Experiment gives LiAlH4 (P21/c) a highest zone-centre phonon of 1837 cm⁻¹ (Raman).
Task: estimate the harmonic phonons in HSE06 (as a correction to r²SCAN's) result for LiAlH4 (No. 65).
Answer: minimum Γ-point optical mode frequency with the HSE06 hybrid functional (imaginary modes negative) 184 cm-1, HSE06 highest zone-center phonon frequency without the non-analytical correction 1736 cm-1, lowest phonon frequency at zone-boundary wavevectors that double the primitive cell (HSE06, imaginary taken as negative) 108 cm-1, HSE06 imaginary soft-mode frequency (most negative value, 0 if none) 0 cm-1, maximum phonon frequency (HSE06) 1811 cm-1 and ⟨ωph⟩ (HSE06) 823 cm-1

Task: estimate the harmonic phonons in HSE06 (with r²SCAN's Born charges) result for SrCd3O4 (No. 221) (element: Sr).
Answer: minimum Γ-point optical mode frequency with the HSE06 hybrid functional (imaginary modes negative) 97 cm-1, HSE06 highest zone-center phonon frequency without the non-analytical correction 444 cm-1, lowest phonon frequency at cell-doubling wavevectors (HSE06, negative if imaginary) -46 cm-1, HSE06 imaginary soft-mode frequency (most negative value, 0 if none) -46 cm-1 and maximum phonon frequency (HSE06) 552 cm-1